Simulation summary

[HSE06] cubic Mg3N2, Se replacing Mg, 1 of 24 replaced: calculated width of the largest electronic gap close to EF = 1.746 eV, calculated gap between the highest occupied and lowest unoccupied levels = 1.746 eV [experiment: undoped Mg3N2 (anti-bixbyite, Ia-3): band gap = 2.8 eV]
[PBEsol] KAs (P212121): calculated width of the largest electronic gap close to EF = 0.713 eV, calculated gap between the highest occupied and lowest unoccupied levels = 0.713 eV
[PBE0@PBE] Al5B2P2As5 (R3m, #160): calculated width of the largest electronic gap close to EF = 1.790 eV, calculated gap between the highest occupied and lowest unoccupied levels = 1.790 eV
[HSE06] CsY2F7 (Cmmm, #65), neutral F monovacancy (site 3 of 3), supercell size: 40 atoms: calculated width of the largest electronic gap close to EF = 6.644 eV, calculated gap between the highest occupied and lowest unoccupied levels = 1.615 eV, M_tot per cell = 1 Bohr magnetons, max. atomic spin moment ms = 0.062 Bohr magnetons
[LDA] K2NaMnCl6 (I4/m): calculated width of the largest electronic gap close to EF = 0.810 eV, calculated gap between the highest occupied and lowest unoccupied levels = 0.311 eV
[r2SCAN+D3(BJ)] smirnite (Bi2TeO5), Al replacing Te, 1 of 4 replaced: calculated width of the largest electronic gap close to EF = 1.778 eV, calculated gap between the highest occupied and lowest unoccupied levels = 0.789 eV [experiment: undoped Bi2TeO5 (Aem2): band gap = 3.21 eV]
[HSE06] Al3PAs2 (Imm2, #44): calculated width of the largest electronic gap close to EF = 2.105 eV, calculated gap between the highest occupied and lowest unoccupied levels = 2.105 eV
[HSE06] ZnCrPO5 (P-1), neutral O vacancy (site 1 of 3), 32-atom cell: calculated width of the largest electronic gap close to EF = 2.945 eV, calculated gap between the highest occupied and lowest unoccupied levels = 2.945 eV, M_tot per cell = 0.000 Bohr magnetons, max. atomic spin moment ms = 2.628 Bohr magnetons
[HSE06] Fr2GeP2 (Ibam, #72), Nb replacing Ge, 10% Nb substitution: calculated width of the largest electronic gap close to EF = 1.003 eV, calculated gap between the highest occupied and lowest unoccupied levels = 1.003 eV, M_tot per cell = 1 Bohr magnetons, max. atomic spin moment ms = 0.583 Bohr magnetons
[DD-r2SCANH] Ag2GeS3 (Cm, #8), Be replacing Ge, 1 of 6 replaced: calculated width of the largest electronic gap close to EF = 1.124 eV, max. atomic spin moment ms = 0.229 Bohr magnetons [experiment: undoped Ag2GeS3 (Cmc21): band gap = 1.98 eV (optical absorption edge)]
[r2SCAN+D3(BJ)] SrH2S2 (P-3m1, #164), neutral S monovacancy, supercell size: 45 atoms: calculated width of the largest electronic gap close to EF = 3.890 eV, calculated gap between the highest occupied and lowest unoccupied levels = 3.890 eV
[OFR2] beta-InSe: calculated width of the largest electronic gap close to EF = 0.679 eV, calculated gap between the highest occupied and lowest unoccupied levels = 0.679 eV [experiment: band gap = 1.27 eV (300 K, optical absorption)]
[HSE06] Mg3Zn3S2Te4 (Cm, #8), neutral Te on the Zn site (site 2 of 3), supercell size: 36 atoms: calculated width of the largest electronic gap close to EF = 1.617 eV, calculated gap between the highest occupied and lowest unoccupied levels = 1.617 eV
[r2SCANh] InMoO4F (C2/m): calculated width of the largest electronic gap close to EF = 5.342 eV, calculated gap between the highest occupied and lowest unoccupied levels = 5.342 eV
[HSE06] Ni2SiO4 spinel: calculated width of the largest electronic gap close to EF = 4.653 eV, calculated gap between the highest occupied and lowest unoccupied levels = 4.653 eV, max. atomic spin moment ms = 1.742 Bohr magnetons [experiment: Ni2SiO4 (Pnma): ordered moment = 2.08 μB (for Ni, the larger of two sites' moments, at 2 K, by neutron diffraction, on a powder)]
[PBEsol] BaAl2Ti2O8 (P-3, #147): calculated width of the largest electronic gap close to EF = 4.799 eV, calculated gap between the highest occupied and lowest unoccupied levels = 4.799 eV
[r2SCAN] SrCuO6I (P312, #149), neutral O interstitial, supercell size: 27 atoms (remark: doubtful: two programs disagree under PBEsol): calculated width of the largest electronic gap close to EF = 0.938 eV, calculated gap between the highest occupied and lowest unoccupied levels = 0.637 eV
[HSE06] Sr6CSeCl6 (P4/mmm, #123), neutral C on the Cl site (site 1 of 3), supercell size: 28 atoms: calculated width of the largest electronic gap close to EF = 0.275 eV, calculated gap between the highest occupied and lowest unoccupied levels = 0.000 eV, M_tot per cell = 3 Bohr magnetons, max. atomic spin moment ms = 0.740 Bohr magnetons
[HSE06] HgAl2Po4 (I-4, #82), neutral Hg monovacancy, supercell size: 35 atoms: calculated width of the largest electronic gap close to EF = 0.866 eV
[r2SCAN] Ca4Sb2S (I-42d), neutral Sb vacancy, 28-atom cell: calculated width of the largest electronic gap close to EF = 0.825 eV, calculated gap between the highest occupied and lowest unoccupied levels = 0.000 eV
[DD-PBE0] antifluorite Mg2C, Te replacing Mg, 1 of 32 replaced: calculated width of the largest electronic gap close to EF = 1.008 eV, calculated gap between the highest occupied and lowest unoccupied levels = 1.008 eV
[HSE06] ordered W0.5Mo0.5Se0.5Te1.5 (P-6m2, #187): calculated width of the largest electronic gap close to EF = 0.808 eV, calculated gap between the highest occupied and lowest unoccupied levels = 0.808 eV
[HSE06] MgAg2SnSe4 (I-4), Bi substituting for Sn, 1 in 4: calculated width of the largest electronic gap close to EF = 0.786 eV, calculated gap between the highest occupied and lowest unoccupied levels = 0.000 eV
[HSEsol] scheelite-type YVO4 (I41/a, #88), Pd replacing vanadium, 1 of 8 replaced: calculated width of the largest electronic gap close to EF = 1.367 eV, calculated gap between the highest occupied and lowest unoccupied levels = 1.367 eV, M_tot per cell = 1 Bohr magnetons, max. atomic spin moment ms = 0.333 Bohr magnetons [experiment: undoped YVO4 (zircon, I41/amd): band gap = 3.8 eV (single crystal, optical absorption and reflectance)]
[r2SCAN] PbPdF4 (I4/mcm, #140), neutral Pd monovacancy, supercell size: 24 atoms (remark: doubtful): calculated width of the largest electronic gap close to EF = 1.238 eV
[DSH] Zn2SnSe4 (P-42m, #111), neutral Zn monovacancy, supercell size: 28 atoms: calculated width of the largest electronic gap close to EF = 1.425 eV, calculated gap between the highest occupied and lowest unoccupied levels = 1.425 eV, M_tot per cell = 2 Bohr magnetons, max. atomic spin moment ms = 0.329 Bohr magnetons
[r2SCAN+SOC] Sn4Ge2STe5 (P3m1), neutral Sn vacancy (site 2 of 4), 36-atom cell: calculated width of the largest electronic gap close to EF = 0.457 eV, calculated gap between the highest occupied and lowest unoccupied levels = 0.000 eV
[DD-PBE0] NaMgSO4F (C2/c): calculated width of the largest electronic gap close to EF = 10.60 eV, calculated gap between the highest occupied and lowest unoccupied levels = 10.60 eV
[HSE06] In4Ga3AlSb8 (Pm): calculated width of the largest electronic gap close to EF = 0.452 eV, calculated gap between the highest occupied and lowest unoccupied levels = 0.452 eV
[M06-2X] AgHS (C2/m, #12): calculated width of the largest electronic gap close to EF = 4.505 eV, calculated gap between the highest occupied and lowest unoccupied levels = 4.505 eV
[PBEsol] ordered BeCd0.25Zn0.75Te2 (P3m1, #156): calculated width of the largest electronic gap close to EF = 1.259 eV, calculated gap between the highest occupied and lowest unoccupied levels = 1.259 eV
[HSE06] SrZrN2 (R-3m, #166), neutral Sr monovacancy, supercell size: 52 atoms: calculated width of the largest electronic gap close to EF = 1.500 eV, calculated gap between the highest occupied and lowest unoccupied levels = 0.000 eV